Calculations on Sc3Ni8Zn3Al2 (Pm-3m) with r²SCAN yield a shear modulus μ of 51 GPa and an E-modulus of 136 GPa.

With r²SCAN+U+rVV10, we obtain for MnRhO2(SeO3) (Pna21) a magnetic moment of 0.50 μB per atom.

Calculations on a BiTlTe2(10-17) slab (R-3m, #166) with r²SCAN yield a surface energy per unit area of 0.22 J/m2.

Calculations on WRe2Os2C (P-6m2) with r²SCAN yield a shear modulus μ of 210 GPa and an E-modulus of 535 GPa.

Calculations on SiP2N4S (P21/c, #14) with r²SCAN+rVV10 yield a ΔHf of -0.63 eV atom⁻¹.

Calculations on zinc-blende VN (F-43m, #216) with r²SCAN yield a ΔHf of -1.06 eV atom⁻¹. In the lab, VN (Fm-3m) shows a formation enthalpy of -52 kcal/mol (298 K).

With r²SCAN+U+rVV10, we obtain for FeMn2O6 (P-31m, #162) a maximum local magnetic moment of 2.68 Bohr magnetons, a magnetisation μ0M of 1.00 T and an energy of the lowest non-ferromagnetic order relative to the ferromagnetic state of 1 meV per magnetic atom.

Calculations on a MoV(114) slab (Imma, #74) with r²SCAN yield an E_vac − EF of 4.26 eV.

With r²SCAN+rVV10, we obtain for CoP2 (Pnnm) a computed electronic band gap of 0.00 eV. Measurements on CoP2 (P21/c) find a band gap of 0.34 eV (powder, temperature dependence of resistivity).

Calculations on AlScZnMgS5 (P3m1, #156) with r²SCAN yield a density of 2.92 g/cm3, a signed distance to the hull of all other phases (positive above) of 77 meV/atom and a cohesive energy of 4.32 eV atom⁻¹.

With r²SCAN+rVV10, we obtain for Cr2ScAs2 (P-3m1, #164) a mean atomic volume of 17.3 Å3/atom.

With r²SCAN, we obtain for Sr3CaH6F2 (Pm) a mean atomic volume of 14.4 Å3/atom.

Calculations on BaV2OTe2 (P4/mmm) with HSE yield a computed smallest direct band-gap energy Eg,dir of 0.88 eV.

With r²SCAN, we obtain for CoCuBa2N2 (P21/m, #11) a ΔHf of -0.51 eV atom⁻¹.

Calculations on Cr2La2B3 (C2/m, #12) with r²SCAN yield a mean atomic volume of 18.4 Å3/atom.

Calculations on Zr3Nd2N3 (P3m1, #156) with r²SCAN yield a ΔHf of -1.35 eV atom⁻¹.